First-principles data

| Crystal | Space group | System | Theory | Remark | Result | experiment |
|---|---|---|---|---|---|---|
| ordered CdSe0.5S0.5 | #156 | - | r2SCAN meta-GGA | - | formation energy from the elements -0.78 eV/atom | - |
| Ni2MnGa | Fm-3m | - | r2SCAN meta-GGA | - | V/N 12.0 Å3/atom | - |
| Pb3CdTm2 | #65 | - | r2SCAN meta-GGA | - | formation energy from the elements -0.43 eV/atom | - |
| SnHfSc | #129 | - | r2SCAN meta-GGA | - | mass density 8.13 g/cm^3; formation energy ΔEcp relative to the most competing phases 6 meV atom⁻¹; cohesive energy Ec 5.11 eV/atom; Fermi-level density of states 0.52 per eV per atom | - |
| CoFe6 | #166 | (10-14) face | r2SCAN meta-GGA | - | γ_surf 2.72 J m-2 | - |
| Ti2GaC MAX phase | P63/mmc | - | r2SCAN, with independent particles | - | film extinction coefficient at 365 nm 2.32; index of refraction of the film at 365 nm 2.71 | - |
| Ga4Ni4Y3 | #71 | - | r2SCAN meta-GGA | - | width of the hyperbolic energy window 0.00 eV; metric chroma (C*) 3; L* value 77; CIELAB a* 3; CIELAB b* 1; smallest principal plasma frequency ħω_p 2.49 eV | - |
| MoScB4 | #191 | - | r2SCAN meta-GGA | - | mass density 5.54 g/cm^3; formation energy ΔEcp relative to the most competing phases 74 meV atom⁻¹; cohesive energy Ec 6.44 eV/atom; Fermi-level density of states 0.31 per eV per atom | - |
| Ca2Si5N8 | Cc | - | r2SCAN+rVV10 | - | G 97 GPa; elastic modulus (E) 245 GPa | - |
| calcite LuBO3 | R-3c | - | HSE06 hybrid DFT | - | V/N 11.4 Å3/atom | volume = 11.31 Å³/atom (diffraction) |
| SnTi3O8 | #65 | - | r2SCAN+rVV10 | - | net magnetization 0.00 Bohr magnetons per atom | - |
| Zr2Se3 | #12 | - | r2SCAN+rVV10 | - | net transport spin polarization along the majority-spin direction 0.00 %; root-mean-square band velocity at EF 5.07 10⁵ m/s; smallest principal plasma frequency 2.97 eV; ρλ 18.6 10⁻¹⁶ Ω m²; best-axis ρλ product 16.2 10⁻¹⁶ Ω m²; ρ × λ (worst-case axis) 25.6 10⁻¹⁶ Ω m² | - |
| tilasite (CaMgAsO4F) | - | - | HSE06 hybrid DFT | - | formation energy from the elements -2.59 eV/atom | - |
| SnGa4Sb2Te | #121 | temperature: 900, bands: hse06, doping: 20 | Boltzmann transport in two models of scattering (r2SCAN's bands fitted to HSE06's, with spin-orbit coupling) | - | two-signed S(900 K) -256 μV K⁻¹ | - |
| RuTm2 | #140 | (100) face | r2SCAN meta-GGA | - | γ_surf 1.05 J m-2 | - |
| K2HgSnTe4 | I-42m | - | r2SCAN meta-GGA | - | G 10 GPa; elastic modulus (E) 26 GPa | - |
| Hf2NbSi2 | P4/mbm | (211) surface | r2SCAN meta-GGA | - | γ_surf 2.26 J m-2 | - |
| Nb2Zr2C3 | #12 | - | r2SCAN meta-GGA | - | mass density 6.95 g/cm^3; formation energy ΔEcp relative to the most competing phases -8 meV atom⁻¹; cohesive energy Ec 7.55 eV/atom; Fermi-level density of states 0.30 per eV per atom | - |
| WLuN2 | #2 | temperature: 300, grain: 20 | Boltzmann equation in r2SCAN+rVV10 | - | r2SCAN BTE lattice thermal conductivity at 300 K, averaged over x, y and z 15.74 W/m·K; r2SCAN BTE phonon thermal conductivity κph in the direction of poorest heat conduction at 300 K 13.49 W/m·K; κL,max/κL,min at 300 K (r2SCAN, BTE) 1.34; average frequency-normalised phonon linewidth at 300 K (Boltzmann transport, r2SCAN) 0.77 %; relative coherence contribution to the lattice thermal conductivity at 300 K (BTE, r2SCAN) 1.12 %; orientationally averaged lattice contribution to the thermal conductivity for a crystallite size of 20 nm at 300 K (vdW-corrected r2SCAN) 4.7 W/m·K | - |
| ZrTe2 | #164 | - | vdW-DF3-opt2 | - | mass density 6.49 g/cm^3; formation energy ΔEcp relative to the most competing phases -50 meV atom⁻¹; Fermi-level density of states 0.34 per eV per atom | density = 6.38 g/cm³ |
| pyrophanite (TiMnO3) | #148 | temperature: 300 | Boltzmann equation in the hybrid HSE06 | without scattering by spins | average lattice thermal conductivity at 300 K from the Boltzmann transport equation (HSE06) 7.06 W/m·K; phonon thermal conductivity κph in the direction where it is lowest, from the Boltzmann equation with HSE06 at 300 K 6.32 W/m·K; max/min LTC anisotropy at 300 K (DFT-HSE06 + BTE) 1.18 | - |
| Ni4Hf8N | #74 | - | r2SCAN meta-GGA | - | formation energy from the elements -0.61 eV/atom | - |
| InTi2N MAX phase | - | - | r2SCAN meta-GGA | - | r2SCAN square-wire resistivity ρ (w = 8 nm, T = 300 K, any SOC correction included) 54.0 micro-ohm cm; electron Drude lifetime τD at T = 300 K from r2SCAN, with spin–orbit correction if any 12.6 fs; electrical resistivity due to phonon scattering at 77 K in the Ziman approximation, using r2SCAN with any correction for spin-orbit interaction 2.90 micro-ohm cm; Drude plasma frequency from r2SCAN, SOC-corrected where applicable 3.40 eV; temperature coefficient of resistivity (TCR) due to electron-phonon scattering at 300 K 0.424 % per K; resistivity along the most resistive direction divided by that along the least resistive (r²SCAN, any spin-orbit correction included) 1.09 | - |
| SnRh7 | #225 | - | r2SCAN meta-GGA | - | mass density 12.11 g/cm^3; formation energy ΔEcp relative to the most competing phases 8 meV atom⁻¹; cohesive energy Ec 5.28 eV/atom; Fermi-level density of states 0.91 per eV per atom | - |
| K2TbCl5 | Pnma | - | HSE06 hybrid DFT | 4f levels left out | theoretical lowest direct bandgap 6.42 eV | - |
| InSiS3 | #162 | gap: HSE06, wavelength: 589, thickness: 500 | r2SCAN with independent particles and HSE06's gap | - | spread in the absorption edge across light polarizations 0.00 eV; α(589 nm) 0.00 per μm; theoretical maximum solar cell efficiency for a film 500 nm thick 3.8 %; independent-particle electronic dielectric constant 5.46; Vd 11.4 | - |
| TiAl4O8 | #12 | - | r2SCAN meta-GGA | - | max. principal κL (300 K, BTE, r2SCAN) 30.71 W/m·K | - |
| Sc4CaO6 | #63 | - | r2SCAN meta-GGA | - | theoretical band-gap energy 0.00 eV | - |
| Mn2ScO6 | P42/mnm | (211) surface | r2SCAN meta-GGA | - | γ_surf 0.58 J m-2 | - |
| Nd3PbO6 | #148 | - | HSE06 hybrid DFT | - | V/N 17.1 Å3/atom | - |
| KGe2N3 | Cmc21 | - | r2SCAN meta-GGA | - | net magnetization 0.00 Bohr magnetons per atom | - |
| TbNd6Se8 | #225 | - | r2SCAN, with independent particles | - | film extinction coefficient at 365 nm 0.62; index of refraction of the film at 365 nm 2.52 | - |